Experimentally, HgCl (I4/mmm) has a formation enthalpy of -265.22 kJ/mol for Hg2Cl2, or -0.68721 eV/atom (298 K). According to BEEF-vdW, calomel (mercurous chloride) has an E_f of -0.58 eV atom⁻¹. Measurements on FeCr2O4 (Fd-3m) find a formation enthalpy of -1444.7 kJ/mol (chromite, 298 K). According to r2SCAN+U, chromite (FeCr2O4) has an E_f of -2.17 eV atom⁻¹. As measured, FeS2 (Pa-3) has a formation enthalpy of -178.2 kJ/mol (pyrite, 298.15 K). At the r2SCAN0 level, pyrite iron disulfide (#205) shows an E_f of -0.42 eV atom⁻¹. At the LAK level, CaBi2 (Cmcm) shows an E_f of -0.44 eV atom⁻¹. According to r2SCAN meta-GGA, hexagonal yttrium manganite (#185) has an E_f of -3.04 eV atom⁻¹. Experimentally, MnCl2 (R-3m) has a formation enthalpy of -483.8 kJ/mol (298 K). According to BEEF-vdW, scacchite (manganese(II) chloride) has an E_f of -1.35 eV atom⁻¹. At the r2SCAN+D4 level, hafnium nickel tin half-Heusler shows an E_f of -0.69 eV atom⁻¹. Experiment gives Cu3SbSe4 (I-42m) a formation enthalpy of -178 kJ/mol (at 298 K, by electromotive force measurements). According to rev-vdW-DF2, famatinite-type Cu3SbSe4 has an E_f of -0.16 eV atom⁻¹.